Computed values

Calculations on triclinic In2 S1 Se5 (P1) (under uniaxial strain of +2% in the [001] direction) with LDA yield a cell volume per atom of 26.0 A^3/atom.

With r2SCAN+SOC, we obtain for trigonal As1 B3 In1 Sb3 (P3m1) a cell volume per atom of 21.0 A^3/atom.

Calculations on tetragonal Au2 Ge1 La1 Zn1 (I-4m2) with r2SCAN+SOC yield a cell volume per atom of 20.8 A^3/atom.

Calculations on AsAt3 (R-3) with PET-MAD-S 1.6+D3(BJ) (machine-learned potential) yield a cell volume per atom of 42.4 A^3/atom.

Calculations on Zn3S2Se (R3m) (+3% biaxial strain in the (0001) plane) with Stillinger-Weber (force field) yield a cell volume per atom of 21.6 A^3/atom.

Calculations on VGe2 (I4/mmm) with r²SCAN yield a cell volume per atom of 14.5 A^3/atom.

Calculations on CaCl2-type ruthenium dioxide (Pnnm) with MACE-MPA-0 (machine-learned potential) yield a cell volume per atom of 11.0 A^3/atom. As measured, RuO2 (P42/mnm) has a volume of 10.46 Å³/atom (diffraction).

With optB88-vdW, we obtain for NiAs-type niobium monosulfide (P6_3/mmc) (under uniaxial strain of +2% in the [1-100] direction) a cell volume per atom of 15.9 A^3/atom. In the lab, unstrained NbS (P63/mmc) shows a volume of 15.42 Å³/atom (diffraction).

Calculations on rhombohedral Ba1 Rh2 Sn1 (R-3m) (under uniaxial strain of -1.5% in the [0001] direction) with PET-OMAD-S (machine-learned potential) yield a cell volume per atom of 23.8 A^3/atom.

With BEEF-vdW, we obtain for stannite Cu2MnSnS4 (I-42m) a cell volume per atom of 21.2 A^3/atom.

Calculations on ZrIn2Ga (I4/mmm) with HSE yield a cell volume per atom of 20.6 A^3/atom.

With GAM, we obtain for HfNbSiN (R3m) (remark: doubtful: it relaxed to a cell whose proportions differ from the given one's by over 8%) a cell volume per atom of 13.8 A^3/atom.